{"compound": "Cs2Sc2Sn3O10", "space_group": "C2/m", "method": "r2SCAN", "average volume per atom [Å3/atom]": 15}
{"compound": "oxyapatite (Ca10O(PO4)6)", "method": "r2SCAN", "average volume per atom [Å3/atom]": 13}
{"compound": "Li2MgSiO4 (lithium magnesium orthosilicate)", "space_group": "Imma", "method": "r2SCAN+U", "average volume per atom [Å3/atom]": 11, "experimental value": "Li2MgSiO4 (P21/c): volume = 10.51 Å³/atom (diffraction)"}
{"compound": "Na2S (disodium sulfide)", "space_group": "Pnma", "method": "r2SCAN", "average volume per atom [Å3/atom]": 21, "experimental value": "Na2S (Fm-3m): volume = 23.39 Å³/atom (diffraction)"}